Computed values

| crystal | space group | expt. | method | formation enthalpy [eV/atom] |
|---|---|---|---|---|
| PbAlB2O5F | Pmn21 | - | PBE | -2.4 |
| Mg2Cu2ZnSi | Cmcm | - | r2SCAN | -0.2 |
| TlSbO3 | P-3 | - | r²SCAN+rVV10 | -1.3 |
| LiZrRhPb | F-43m | - | r2SCAN | -0.6 |
| CsSbOF4 | Imma | - | r2SCAN | -2.6 |
| KMgCr2F9 | P3m1 | - | r²SCAN+U | -3.2 |
| BeMnSiO4 | Pc | - | PBE | -2.3 |
| L12 ScIr3 | Pm-3m | - | r2SCAN | -0.7 |
| Li3Mn2P2F | Imm2 | - | r2SCAN | -1.3 |
| YAsS | Pnma | - | r2SCAN | -1.8 |
| Pt4Cd3Zn | P4/mmm | - | r2SCAN | -0.4 |
| AlHfTaO6 | C2/m | - | PBE | -3.0 |
| MnPtF8 | C2 | - | r²SCAN+U | -1.9 |
| Li2MgTiO4 | P2/c | - | r2SCAN | -2.9 |
| Na2Au3In | R-3m | - | r2SCAN | -0.4 |
| La2SnSb4 | P-4m2 | - | r²SCAN+rVV10 | -0.8 |
| Pd2In | Pnma | formation enthalpy = -181.2 kJ/mol (powder, 320 K, liquid-tin solution calorimetry) | r2SCAN | -0.6 |
| LaCdSi | P-6m2 | - | r2SCAN | -0.6 |
| BaZnAl | P-6m2 | - | r2SCAN | -0.2 |
| Zr2I3Br | Cm | - | r²SCAN+rVV10 | -1.1 |
| K2TlSbI6 | R3 | - | r2SCAN | -1.0 |
| RbLiH2 | P4/nmm | - | PBE | -0.3 |
| KSi2BS6 | P1 | - | r2SCAN | -0.9 |
| Cs2PbCdF6 | Fm-3m | - | PBE0 | -2.6 |
| La2HfC2 | P-3m1 | - | r²SCAN+rVV10 | -0.5 |
| Sr2LaGaO5 | Fmmm | - | r2SCAN | -3.0 |
| breithauptite (NiSb) | P63/mmc | formation enthalpy = -20 kcal/mol (298 K) | PBE | -0.3 |
| Ba2SbAs | P212121 | - | r²SCAN+rVV10 | -1.2 |
| Nb2Br7Cl | Cc | - | r²SCAN+D4 | -1.1 |
| CsOsO3F3 | R-3m | - | r²SCAN+rVV10 | -1.9 |
| Pt2CuGa | Fm-3m | - | r2SCAN | -0.5 |
| HgAu2SnSe4 | Pc | - | r²SCAN+rVV10 | -0.2 |